{"formula": "titanium aluminide", "sg": "P-6m2, #187", "case": "at a pressure of 4 GPa", "xc": "AM05", "remark": "without LO-TO splitting", "highest-frequency Γ mode without LO–TO splitting [cm^-1]": 370}
{"formula": "ordered WS1.5Se0.5", "sg": "P2/m, #10", "xc": "DFT (LDA)", "remark": "doubtful: it includes the strain energy of another functional's geometry", "energy difference ΔE with respect to the Pmm2 ordered configuration [meV atom⁻¹]": -2.043}
{"formula": "ordered Ge1.5Sn1.5N4", "sg": "R3, #146", "xc": "DFT (PBEsol)", "average electron effective mass [m_e]": 0.13}
{"formula": "Pb2MgS2Se", "sg": "Imm2, #44", "case": "under biaxial strain of -3% in the (001) plane", "xc": "DFT (PBEsol)", "strain energy E_s [meV atom⁻¹]": 16.10, "mean biaxial stress (tension positive) [GPa]": -3.668}
{"formula": "ordered Ge0.25Si0.75O2", "sg": "Cmmm, #65", "case": "(001) biaxial strain, ε_∥ = +1.6%, ε_⊥ = 0", "xc": "DFT (PBEsol)", "average nearest-neighbor distance [angstrom]": 1.786, "shortest center-to-vertex distance in the Si coordination polyhedron [angstrom]": 1.768, "maximum first-shell bond length around silicon [angstrom]": 1.890}
{"formula": "Cu5MnO4", "sg": "Aea2", "xc": "PBE+U", "ΔH_f [eV/atom]": -0.8}
{"formula": "Rh9Gd2B4C2", "sg": "P6/mmm, #191", "xc": "PBE+U", "net magnetic moment μ [μB/atom]": 0.8}
{"formula": "SnSi3O8", "sg": "C2", "case": "+1% uniaxial strain along [001]", "xc": "DFT (LDA)", "reciprocal of the direction-averaged inverse hole effective mass [m_e]": 3.362, "strain energy E_s [meV atom⁻¹]": -0.032, "stress along the uniaxial loading direction (positive for tension) [GPa]": 0.352}
{"formula": "GaIn2SbN4", "sg": "Cm, #8", "xc": "PET-OMat-S (machine-learned potential)", "ΔH_f [eV/atom]": 0.2}
{"formula": "MnP-type palladium monogermanide", "xc": "DFT (PBE)", "remark": "doubtful: it includes the strain energy of another functional's geometry", "ΔH_f [eV/atom]": -0.4}
{"formula": "RhSb3", "sg": "Im-3", "xc": "DFT (r2SCAN)", "average volume per atom [Å³ per atom]": 25, "experiment": "volume 24.59 Å³/atom (diffraction)"}
{"formula": "brookite TiO2", "sg": "Pbca", "case": "-1.6% biaxial strain in the (010) plane", "xc": "DFT (PBEsol)", "reciprocal of the direction-averaged inverse hole effective mass [m_e]": 1.379, "strain energy E_s [meV atom⁻¹]": 4.829, "mean biaxial stress (tension positive) [GPa]": -4.330, "experiment": "unstrained TiO2 (anatase, I41/amd): hole mass 0.8 m_e"}
{"formula": "Al7Co", "sg": "P2/m, #10", "xc": "DFT (r2SCAN)", "calculated energy band gap [eV]": 0.0}
{"formula": "InGaO3", "sg": "R-3", "xc": "HSE06@PBE", "calculated direct band gap [eV]": 3.474, "experiment": "InGaO3 (β-Ga2O3 type, C2/m): band gap 3.3 eV (approximate)"}
{"formula": "Co2Th", "sg": "Fd-3m, #227", "xc": "DFT (PBEsol)", "average volume per atom [Å³ per atom]": 15}
{"formula": "Mo3NbS5Se3", "sg": "P3m1", "xc": "DFT (r2SCAN)", "remark": "doubtful: it includes the strain energy of another functional's geometry", "ΔH_f [eV/atom]": -0.9}
{"formula": "Hf2LaKO6", "sg": "Amm2, #38", "xc": "DFT (PBEsol)", "average volume per atom [Å³ per atom]": 14}
{"formula": "Lu2MgS4", "sg": "I-42d, #122", "xc": "PBE+D3", "remark": "doubtful: it includes the strain energy of another functional's geometry", "ΔE relative to I41/amd [meV atom⁻¹]": 57.29}
{"formula": "boron nitride", "sg": "P-6m2, #187", "case": "at a pressure of 0.5 GPa", "xc": "rev-vdW-DF2", "lattice parameter a [angstrom]": 2.509, "lattice parameter c [angstrom]": 6.396, "volumetric mass density [g/cm3]": 2.363, "average nearest-neighbor distance [angstrom]": 1.449, "shortest center-to-vertex distance in the B coordination polyhedron [angstrom]": 1.449, "maximum first-shell bond length around boron [angstrom]": 1.449, "experiment": "BN (cubic (c-BN), F-43m) at ambient pressure: density 3.49 g/cm³; BN (α, hexagonal, P-6m2) at ambient pressure: a = 2.504, c = 6.661 Å"}
{"formula": "ordered Mo0.5W0.5S2", "sg": "P-6m2, #187", "case": "under biaxial strain of -1% in the (0001) plane", "xc": "PET-OMat-S+D3(BJ) (machine-learned potential)", "remark": "without LO-TO splitting", "highest-frequency Γ mode without LO–TO splitting [cm^-1]": 464}
{"formula": "Nb2AsP", "sg": "Imm2", "case": "+2% biaxial strain in the (001) plane", "xc": "DFT (PBE)", "strain energy E_s [meV atom⁻¹]": 13.41, "mean biaxial stress (tension positive) [GPa]": 6.344}
{"formula": "Ni5CoFeMn", "sg": "Pmm2, #25", "case": "(001) biaxial strain, ε_∥ = +3.6%, ε_⊥ = 0", "xc": "DFT (PBEsol)", "D(E) averaged from about 0.2 eV below to about 0.2 eV above E_F [states/eV per atom]": 0.792, "spin polarization ratio near the Fermi energy [%]": -31.53, "largest atomic spin magnetic moment [μ_B]": 3.291, "strain energy E_s [meV atom⁻¹]": 35.75, "mean biaxial stress (tension positive) [GPa]": 13.57}
{"formula": "PbSi4C5", "sg": "R3m, #160", "case": "+0.5% [0001] uniaxial strain", "xc": "DFT (PBE)", "strain energy E_s [meV atom⁻¹]": 0.372, "stress along the uniaxial loading direction (positive for tension) [GPa]": 2.076}
{"formula": "Sb3B5As8", "sg": "Pm", "xc": "PET-MAD-S 1.6 (machine-learned potential)", "lowest Γ-point phonon frequency excluding acoustic modes (imaginary reported as negative) [cm^-1]": 45.61}